Calculated properties

We ran HSE12s on CaCu2Zn2 in I4/mmm (remark: without LO-TO splitting) and found that its ω_max(Γ) is 193 1/cm.

We ran HSE06 hybrid DFT on Zr3Zn2In in P4/mmm (remark: without LO-TO splitting) and found that its ω_max(Γ) is 192 1/cm.

We ran HSE06 hybrid DFT on MgNiP in P4/nmm (remark: without LO-TO splitting) and found that its ω_max(Γ) is 356 1/cm.

We ran r2SCAN meta-GGA on BaPb2V6O18 in C2 (+1.5% shear strain between [001] and [010]) (remark: without LO-TO splitting) and found that its ω_max(Γ) is 984 1/cm.

We ran r2SCAN+D3(BJ) on Sn3Pt2S8Se2 in P3m1 (-0.5% uniaxial strain along [11-20]) (remark: without LO-TO splitting) and found that its ω_max(Γ) is 366 1/cm.

When Ti2FeIr2PdAl2 in P-4m2 (+1% biaxial strain in the (001) plane) is calculated with SevenNet-l3i5 (machine-learned potential) (remark: without LO-TO splitting), the ω_max(Γ) is 324 1/cm.

We ran GGA-PBEsol on Sc3Pb in Pm-3m (remark: without LO-TO splitting) and found that its ω_max(Γ) is 206 1/cm.

When EuOH in R-3m is calculated with GGA-PBEsol (remark: without LO-TO splitting), the ω_max(Γ) is 925 1/cm.

We ran PET-OMat-S (machine-learned potential) on TbCu2Al3 in P6/mmm (remark: without LO-TO splitting) and found that its ω_max(Γ) is 435 1/cm.

We ran GGA-PBEsol on cadmium sulfide in P6_3mc (at 10 GPa) (remark: without LO-TO splitting) and found that its ω_max(Γ) is 353 1/cm. In experiments on CdS (F-43m), the highest zone-centre phonon is 246 cm⁻¹ (film, 4.1 nm, 100 K, in situ resonant Raman).

We ran MACE-MPA-0 (machine-learned potential) on NiPdAu2In8 in I4/mmm (on the lattice of NiPdAu2Sn8) (remark: without LO-TO splitting) and found that its ω_max(Γ) is 133 1/cm.

We ran r2SCAN meta-GGA on BaCu2SiS3Se in P1 (on the lattice of BaCu2GeS3Se) (remark: without LO-TO splitting) and found that its ω_max(Γ) is 496 1/cm.